Simulation summary

As measured, AlCu (C2/m) has a volume of 14.03 Å³/atom (diffraction). With EAM (force field), we obtain for AlCu [R-3m, rhombohedral] a volume of 13 Å³ per atom. With GGA-PBEsol, we obtain for Na2PdI2Br4 [I4/mmm] a volume of 31 Å³ per atom. With MACE-MPA-0 (machine-learned potential), we obtain for YSc3Si6N8O6 [Cm] a volume of 12 Å³ per atom. With PET-MAD-S 1.6 (machine-learned potential), we obtain for AlGaP2 [Cm] a volume of 20 Å³ per atom. Calculations on RuAs4 [P2_1/c, monoclinic] with r²SCAN yield a volume of 19 Å³ per atom. When MgCuSn (F-43m) is measured, the volume is 20.09 Å³/atom (diffraction). Calculations on half-Heusler MgCuSn with GGA-PBE yield a volume of 20 Å³ per atom. Calculations on Al3InP2As2 [Fmm2, orthorhombic] with GGA-PBE yield a volume of 23 Å³ per atom. With GGA-PBE, we obtain for SiGeCOS [Cc] a volume of 17 Å³ per atom. With r²SCAN, we obtain for GeSnO4 [Cmmm, orthorhombic] a volume of 11 Å³ per atom. With PET-OMat-S (machine-learned potential), we obtain for In2Ga2AlP5 [Imm2, orthorhombic] a volume of 23 Å³ per atom. Calculations on Li2TaNbO6 [R3, rhombohedral] with GGA-PBE yield a volume of 11 Å³ per atom. With PET-OMAD-S (machine-learned potential), we obtain for KNaY4Cu2S8 [Amm2, orthorhombic] a volume of 21 Å³ per atom. Measurements on SnWO4 (Pnna) find a volume of 13.65 Å³/atom (diffraction). Calculations on SnWO4 [I4_1md, tetragonal] with r²SCAN yield a volume of 12 Å³ per atom. Calculations on InBP2 [R3m] with PET-OMat-S (machine-learned potential) yield a volume of 18 Å³ per atom. With GGA-PBE, we obtain for AgPd3 [Pm-3m, cubic] a volume of 16 Å³ per atom. With PET-MAD-S 1.6 (machine-learned potential), we obtain for CsCl-type RhAl a volume of 13 Å³ per atom.